Computed values

When monoclinic Zn2Sb2O7 (#12) (uniaxial strain ε = -1.2% along [001]) is calculated with PET-OMat-S (machine-learned potential), the V/N is 15.0 Å^3/atom.
We ran HSE06+D3 on triclinic C6H18N8O6S2 (#2) (-3.6% (001) biaxial strain) and found that its V/N is 8.7 Å^3/atom. Measurements on unstrained C6H18N8O6S2 (P-1) find a volume of 9.19 Å³/atom (100 K, diffraction).
We ran HSE12 on monoclinic ScCrW4 (#8) (at 6 gigapascals) and found that its V/N is 15.4 Å^3/atom.
We ran rev-vdW-DF2 on triclinic GaCl3 (#2) and found that its V/N is 28.5 Å^3/atom. In the lab, GaCl3 (C2/m) shows a volume of 29.31 Å³/atom (diffraction).
We ran MACE-MPA-0 (machine-learned potential) on Ni4Al5 (P-1) and found that its V/N is 12.6 Å^3/atom.
We ran GGA-PBEsol on monoclinic CoCuInSb (#10) (uniaxial strain ε = -0.8% along [010]) and found that its V/N is 17.2 Å^3/atom.
We ran GGA-PBEsol on α-AgSbS2 (C2/c) and found that its V/N is 22.2 Å^3/atom. As measured, it has a volume of 23.17 Å³/atom (diffraction).
When rhombohedral TaTi3V6W2 (#166) (ordered R-3m structure with 12% unlike-atom pairs) is calculated with SevenNet-l3i5 (machine-learned potential), the V/N is 15.6 Å^3/atom.
We ran r2SCAN meta-GGA on HfZrSi2 (P4/mmm) (+1% uniaxial strain along [100]) and found that its V/N is 19.4 Å^3/atom.
When rhombohedral Co2Ag2Cu3 (#160) (at 9 gigapascals) is calculated with PET-OMat-S (machine-learned potential), the V/N is 12.6 Å^3/atom.
When cubic NaSrSnNbO6 (#216) is calculated with GGA-PBEsol, the V/N is 12.8 Å^3/atom.
When orthorhombic Ag3PSe4 (#31) (+1.6% (100) biaxial strain) is calculated with PET-OMat-S+D3(BJ) (machine-learned potential), the V/N is 24.0 Å^3/atom.
We ran GGA-PBEsol on tetragonal La2CoIr3B4C2 (#115) and found that its V/N is 12.5 Å^3/atom.
When trigonal Ni2In3 (#164) (uniaxial strain ε = -1.5% along [11-20]) is calculated with r2SCAN meta-GGA, the V/N is 17.5 Å^3/atom. Experiment gives unstrained Ni2In3 (P-3m1) a volume of 17.65 Å³/atom (diffraction).
When monoclinic Y4SnSbS2 (#10) (-0.8% (010) biaxial strain) is calculated with r2SCAN meta-GGA, the V/N is 25.4 Å^3/atom.
We ran r2SCAN meta-GGA on rhombohedral KScBi2O6 (#146) (ordered R3 structure with 25% unlike-atom pairs) and found that its V/N is 14.3 Å^3/atom.
When hexagonal Sc3CoIn3Ge2 (#189) is calculated with HSE06 hybrid DFT, the V/N is 19.1 Å^3/atom.
When tetragonal Ag2Bi2O2SSe (#99) is calculated with SevenNet-l3i5+D3(BJ) (machine-learned potential), the V/N is 18.1 Å^3/atom.
When trigonal Gd2CN2O2 (#164) is calculated with HSE06 hybrid DFT, the V/N is 14.6 Å^3/atom.
When Co2Ni3Cu2Al7 (Amm2) is calculated with MACE-MPA-0 (machine-learned potential), the V/N is 12.1 Å^3/atom.
When alpha-Li3N (-1.2% (0001) biaxial strain) is calculated with GGA-PBEsol, the V/N is 10.6 Å^3/atom. Experimentally, unstrained Li3N (P6/mmm) has a volume of 11.36 Å³/atom (diffraction).
We ran GGA-PBEsol on rhombohedral In2Al5As4P3 (#160) and found that its V/N is 23.2 Å^3/atom.
When monoclinic In2BPAs2 (#6) is calculated with GGA-PBEsol, the V/N is 22.0 Å^3/atom.
When orthorhombic Nb2V2CN3 (#65) is calculated with r2SCAN meta-GGA, the V/N is 9.9 Å^3/atom.